DFT (PBEsol) predicts that rhombohedral AuPd2Si4 in R-3m has a bulk modulus B of 144 GPa.

vdW-DF-cx predicts that trigonal W2NaRb3O8 in P-3m1 has a calculated maximum bandgap in the neighbourhood of the Fermi energy of 5.021 eV and a calculated HOMO-LUMO gap of 5.021 eV.

DFT-LDA predicts that the (100) surface of NbGeAs in P4/nmm (8.9 Å film) has a calculated E_gap of 0.00 eV.

r2SCAN+D3(BJ)-ATM predicts that tetragonal Rh2KP2 in I4/mmm has a cell volume per atom of 19.6 Å^3/atom. Measurements on Rh2KP2 (I4/mmm) find a volume of 19.59 Å³/atom (diffraction).

r2SCAN meta-GGA gives a (100)-oriented tetragonal Ir2EuSi2 surface in I4/mmm (6.1 Å film) a near-Fermi-level density of states (DOS, window half-width ≈ 0.2 eV) of 0.885 states/eV per atom, a spin polarization P close to the Fermi level of 53.62 % and a max. atomic spin moment m_s of 6.493 Bohr magnetons.

DFT (PBEsol) predicts that a neutral Ir vacancy (site 2 of 2) in Nb5Ir4Zn in P4/mmm (40-atom cell, from the pure elements) has a formation enthalpy of 3.17 eV.

r2SCAN meta-GGA predicts that the neutral point defect V_In (4-fold site) in trigonal In6Ag3Ba2 in P31m (33-atom cell) has a near-Fermi-level density of states (DOS, window half-width ≈ 0.4 eV) of 0.496 states/eV per atom.

CHGNet 0.3.0 (machine-learned potential) predicts that orthorhombic PbAl7Ir4Ta4 in Fmm2 (close pair) has an energy of the pair relative to the two isolated defects of -0.375 eV.

BEEF-vdW gives a neutral In vacancy (14-fold site) in CaPd6In6 in C2/m (26-atom cell, from the pure elements) (remark: doubtful: it includes the strain energy of another functional's geometry) a formation enthalpy of 1.28 eV.

r2SCAN+rVV10 predicts that the neutral point defect V_Tl in rhombohedral TlKCl2 in R-3m (28-atom cell, from the pure elements) has a formation enthalpy of 2.85 eV.

mBEEF predicts that a (010)-oriented monoclinic Cu2SbTe3 surface in Cc (22.0 Å film) (remark: doubtful: it includes the strain energy of another functional's geometry) has a surface energy per unit area of 0.05 J m⁻².

HSE06 hybrid DFT predicts that the point defect Hf_Zr in cubic TaZrK2O6 in Fm-3m (1 in 4) has a near-Fermi-level density of states (DOS, window half-width ≈ 0.4 eV) of 0.394 states/eV per atom.

DFT (PBEsol) predicts that the neutral point defect V_Zn (site 1 of 3) in trigonal ZnCdS2 in P3m1 (36-atom cell, from the pure elements) has a formation enthalpy of 4.09 eV.

DFT (PBEsol) predicts that a (0001)-oriented rhombohedral Pt6Y2Si surface in R-3m (11.5 Å film) has a surface energy per unit area of 1.13 J m⁻².

r2SCAN+rVV10 predicts that the point defect Pb_In in trigonal Ge2BiInTe5 in P3m1 (1 in 4) has a near-Fermi-level density of states (DOS, window half-width ≈ 0.4 eV) of 0.229 states/eV per atom.

r2SCAN meta-GGA predicts that orthorhombic Nb3Ta5Si6 in Amm2 has a cell volume per atom of 16.0 Å^3/atom.